Calculated properties

Co1 Fe1 Ta4 (I422) (strained +4.5% in shear between [110] and [001]) was studied in TM, where its theoretical band gap equals 0.00 eV.
As1 Hg2 I2 (P-1) (8 GPa) was studied in rVV10 (remark: without LO-TO splitting), where its top zone-centre optical mode equals 246 1/cm.
Within mBJ, O2 Rb2 Zn1 (I4/mmm) is found to have a reciprocal of the direction-averaged inverse hole effective mass of 2.886 m_e.
BeZnS2 (P-4m2) (-1.5% uniaxial strain along [001]) was studied in HSE06, where its theoretical minimum direct band gap equals 4.163 eV.
Within PBEsol, RbLiTeI6 (P312) is found to have a formation energy from the elements of -0.86 eV per atom.
Within DSH, Cl2 Si1 (Pnma) is found to have a theoretical band gap of 4.35 eV.
Within SG4, beta-TaNO (P21/c) (+0.8% biaxial strain in the (010) plane) is found to have a theoretical minimum direct band gap of 2.200 eV. Measurements on unstrained TaNO (P21/c) find a smallest direct gap of 2.67 eV (powder, optical).
Within PBEsol, Fe3Se4 (Fd-3m) (at 5 GPa) (remark: doubtful) is found to have a density of states within about 0.4 eV of the Fermi energy of 1.017 states/eV per atom, a spin polarization around the Fermi energy of -31.25 % and a largest local magnetic moment (spin contribution) of 1.526 Bohr magnetons. When Fe3Se4 (monoclinic, pseudo NiAs type, C2/m) at ambient pressure is measured, the ordered moment is 2.89 μB (powder, for Fe, 4.2 K, Fe(1) site, 2(c), neutron diffraction).
Within mBEEF, ordered Sr<sub>0.8</sub>Ba<sub>0.2</sub>S (I4/mmm) is found to have a formation energy from the elements of -2.41 eV per atom.
Within HSE06, ordered Sc<sub>0.5</sub>Ga<sub>0.5</sub>N (P2/m) (under biaxial strain of -1.2% in the (100) plane) is found to have a theoretical band gap of 2.53 eV.
Ag1 Al1 Ta1 (Imma) was studied in PBEsol, where its average volume per atom equals 16.0 Å^3/atom.
Al2 Cu1 Ru1 (Cmmm) was studied in PBEsol, where its lowest zone-center optical phonon frequency (negative if imaginary) equals 136.6 1/cm, its λ<sub>ep</sub> equals 0.263 and its electron mean free path (EMFP) at 300 K equals 12.01 nm.
Y2Ir2Li (Immm) was studied in PET-OMat-S (machine-learned potential), where its G<sub>Hill</sub> equals 32.44 GPa, its Hill-averaged Young's modulus equals 86.87 GPa, its ν (Hill average) equals 0.339, its isotropic aggregate V<sub>P</sub> equals 3.748 km s⁻¹, its polycrystalline transverse sound velocity equals 1.849 km s⁻¹ and its Debye temperature Θ<sub>D</sub> from the average sound velocity equals 228.0 K.
Cs1 Na1 Se1 (P4<sub>2</sub>/mmc) was studied in mBEEF, where its formation energy from the elements equals -0.99 eV per atom.
ordered Al<sub>0.5</sub>In<sub>0.5</sub>O (I4mm) was studied in r2SCAN+D4 (remark: without LO-TO splitting), where its top zone-centre optical mode equals 643 1/cm.
Mo1 Re1 S3 Te1 (P3m1) was studied in r2SCAN+D3(BJ) (remark: without LO-TO splitting), where its top zone-centre optical mode equals 461 1/cm.
Si3Ge (C2/m) was studied in HSE06 (remark: without LO-TO splitting), where its top zone-centre optical mode equals 510 1/cm. In experiments on Si0.75Ge0.25 (diamond-type random alloy, Fd-3m), the highest zone-centre phonon is 502 cm⁻¹ (film, 300 K, Raman scattering).
Pd1 Ru1 Si2 Y1 (I-4m2) was studied in HSE06 (remark: doubtful: it includes the strain energy of another functional's geometry), where its formation energy from the elements equals -1.07 eV per atom.
Within LDA, As1 Ga2 In1 Sb2 (P3m1) is found to have a density of states within about 0.2 eV of the Fermi energy of 0.085 states/eV per atom.
CrB-type YSi (Cmcm) (-4.5% uniaxial strain along [010], other dimensions held) was studied in PBEsol, where its lowest zone-center optical phonon frequency (negative if imaginary) equals 159.8 1/cm.
S1 Zn1 (P6<sub>3</sub>mc) (+1% uniaxial strain parallel to [1-100]) was studied in HSE06, where its theoretical band gap equals 3.24 eV. In experiments on unstrained S1 Zn1 (zincblende, F-43m), the band gap is 3.68 eV (300 K).
ε1-Cu<sub>3</sub>Ge (Pmmn) (under biaxial strain of -1.5% in the (001) plane) was studied in PBEsol, where its density of states within about 0.2 eV of the Fermi energy equals 0.281 states/eV per atom, its strain energy E<sub>s</sub> equals 3.456 meV atom⁻¹ and its average in-plane stress (tensile positive) equals -3.015 GPa.
Within HSE06, Ag1 Cu4 Ta1 (F-43m) (remark: without LO-TO splitting) is found to have a top zone-centre optical mode of 352 1/cm.
La2 Ni1 Pt1 Si2 (Pc) was studied in MACE-MPA-0 (machine-learned potential), where its G<sub>Hill</sub> equals 29.65 GPa, its Hill-averaged Young's modulus equals 79.26 GPa, its highest zone-center phonon frequency of the computed cell equals 290.9 1/cm, its excess enthalpy over a mechanical mixture of I41md LaNiSi and I41md LaPtSi equals 2.448 meV atom⁻¹, its ν (Hill average) equals 0.337 and its isotropic aggregate V<sub>P</sub> equals 3.995 km s⁻¹.
Within HSE06, Ag2 Cd1 I4 (P-42m) is found to have a theoretical minimum direct band gap of 2.824 eV.
Be1 Hg2 Se5 Zn2 (I-4m2) was studied in r2SCAN (remark: without LO-TO splitting), where its top zone-centre optical mode equals 472 1/cm.
Within rVV10, SnPtS3Se (Cm) (+3% uniaxial strain along [001], other dimensions held) is found to have a strain energy E<sub>s</sub> of 8.228 meV atom⁻¹ and a uniaxial stress (tension positive) of 3.792 GPa.
Si6 Ta1 Ti2 (C222) was studied in SCAN+rVV10, where its formation energy from the elements equals -0.51 eV per atom.
MnAu2 (Immm) was studied in OFR2, where its magnetic moment equals 1.35 μB per atom. Experimentally, MnAu2 (I4/mmm) has a saturation moment per atom of 1.16 μB (in a saturating field, field-induced ferromagnetic state, above 20 kOe).
ordered Mg<sub>0.5</sub>Zn<sub>0.5</sub>Se (P-4m2) (strained +2.25% in shear between [100] and [001]) was studied in HSE06, where its theoretical minimum direct band gap equals 2.852 eV.
Within LDA (VWN), Pd1 Pt1 Rh1 Zr1 (Pmmm) is found to have a density of states within about 0.2 eV of the Fermi energy of 0.768 states/eV per atom and an average Fermi velocity of 3.322 10⁵ m/s.
Within MVS, Nb3Se2Te4 (P3m1) is found to have a density of states within about 0.2 eV of the Fermi energy of 0.967 states/eV per atom.